Within MACE-MPA-0+D3(BJ) (machine-learned potential), AlLuK2O4 in P2/m, #10 is found to have a B0 of 106 GPa.
PbSi3CGe3 in Pmm2, #25 was studied in r²SCAN (remark: without LO-TO splitting), where its top zone-centre optical mode equals 749 cm⁻¹.
Within r2SCAN-L, Al4PAs2Sb in P-4m2 is found to have a formation energy per atom of -0.52 eV atom⁻¹.
In4BP5 in R3m, #160 was studied in r2SCAN+D3(BJ)-ATM, where its volume equals 22.8 Å³/atom.
Within WC, ordered Ge0.75Si0.25O2 in Pmmm, #47 is found to have a calculated smallest direct gap of 1.621 eV.
Within PET-OMat-S (machine-learned potential), Ti4Pt4Ge3Si in Pmm2 is found to have a formation energy per atom of -0.89 eV atom⁻¹.
Within HSE, AuPd2Zr in I4/mmm, #139 (remark: without LO-TO splitting) is found to have a top zone-centre optical mode of 176 cm⁻¹.
Within DD-RSH-CAM, Y2LuLaO6 in Pm, #6 is found to have a calculated smallest direct gap of 6.746 eV.
Hf2CN in Pmma, #51 was studied in rMS-RPBEl (remark: doubtful: it includes the strain energy of another functional's geometry), where its formation energy per atom equals -1.21 eV atom⁻¹.
PtCo in Pmma, #51 was studied in WC (remark: not the ground state), where its N(E) within ~0.4 eV of EF equals 1.514 states/eV per atom and its maximum site-projected spin moment equals 1.896 μ_B. Measurements on PtCo (CuAuI type, P4/mmm) find an ordered moment of 1.6 μB (for Co, ordered).
Within MS1, ordered In0.5Al0.5P0.25Sb0.25As0.5 in Pm, #6 is found to have a calculated band-gap energy of 0.92 eV.
Within r2SCAN+D3(BJ), YScLu4Ta2O14 in C2/m (remark: doubtful: it includes the strain energy of another functional's geometry) is found to have a formation energy per atom of -3.68 eV atom⁻¹.
Within evGW0@PBEsol, zincblende BP (-2.4% isotropic strain within the (111) plane) is found to have a calculated band-gap energy of 1.83 eV. Experimentally, unstrained BP (F-43m) has a band gap of 2.0 eV (300 K).
Within HSE, Be5HgS3Se3 in P3m1, #156 is found to have a calculated smallest direct gap of 2.298 eV.
CdPd5Se in P4/mmm, #123 (keeping the Pd5InSe lattice) was studied in LDA, where its N(E) within ~0.2 eV of EF equals 0.304 states/eV per atom.
Within HSE, V3MoSe2Te6 in P3m1 is found to have a magnetization M of 0.26 μB per atom.